How well do first-principles methods describe W (Pm-3n)?

Superconducting temperature
- calculated, r2SCAN meta-GGA: 0 K
- calculated, PBEsol + spin-orbit coupling: 0 K
- calculated, Eliashberg theory (on r²SCAN's linear response, with PBEsol's spin-orbit correction), by isotropic Eliashberg theory: 0 K
- expt.: 3.1 K (β)

Lattice constant a
- calculated, GGA-PBE: 5.077 Å
- calculated, GGA-PBEsol: 5.032 Å
- calculated, r2SCAN meta-GGA: 5.053 Å
- expt.: 5.051 Å (β, complex cubic, 291 K)
- expt.: 5.048 Å (A15, 293 K)
- expt.: 5 Å (β-W)

Band gap
- calculated, r²SCAN+SOC: 0.00 eV
- calculated, HSE06 hybrid DFT: 0.00 eV
- calculated, LDA (VWN): 0.00 eV
- calculated, DFT-LDA: 0.00 eV
- calculated, HSEsol: 0.00 eV
- calculated, vdW-DF2: 0.00 eV
- calculated, LAK: 0.00 eV
- calculated, HSE03: 0.00 eV
- calculated, SG4: 0.00 eV
- calculated, rev-vdW-DF2: 0.00 eV
- calculated, MS-B86bl: 0.00 eV
- calculated, revTPSS: 0.00 eV
- calculated, GGA-PBEsol: 0.00 eV
- calculated, r2SCAN meta-GGA: 0.00 eV
- expt.: 0 eV (β, a metal, no gap)

Volume
- calculated, HSEsol+SOC: 15.84 Å³/atom
- calculated, TM: 16.11 Å³/atom
- calculated, DFT-LDA: 15.62 Å³/atom
- calculated, r2SCAN meta-GGA: 16.14 Å³/atom
- calculated, PET-OMat-S (machine-learned potential): 16.42 Å³/atom
- calculated, PET-MAD-S 1.6 (machine-learned potential): 16.17 Å³/atom
- calculated, GGA-PBE: 16.38 Å³/atom
- calculated, EAM (force field): 15.25 Å³/atom
- calculated, MACE-MPA-0 (machine-learned potential): 16.17 Å³/atom
- calculated, PET-OMAD-S (machine-learned potential): 15.94 Å³/atom
- calculated, vdW-DF2: 17.34 Å³/atom
- calculated, GGA-PBEsol: 15.93 Å³/atom
- calculated, SG4: 16 Å³/atom
- calculated, HSE06 hybrid DFT: 16.05 Å³/atom
- expt.: 16.42 Å³/atom (diffraction)

Resistivity at 300 K
- calculated, r2SCAN meta-GGA: 13 μΩ cm
- calculated, PBEsol + spin-orbit coupling: 28 μΩ cm
- calculated, the Boltzmann equation for a metal (on r²SCAN's electron-phonon coupling, with PBEsol's spin-orbit correction): 26.36 μΩ cm
- expt.: 200 μΩ cm (β-W (A15), metastable phase stabilised by small amounts of oxygen)

Density
- calculated, GGA-PBEsol: 19.16 g/cm³
- calculated, GGA-PBE: 18.63 g/cm³
- calculated, r2SCAN meta-GGA: 18.92 g/cm³
- expt.: 19 g/cm³ (β (A15))
- expt.: 19.1 g/cm³ (β (A15, Cr3Si type), pycnometric)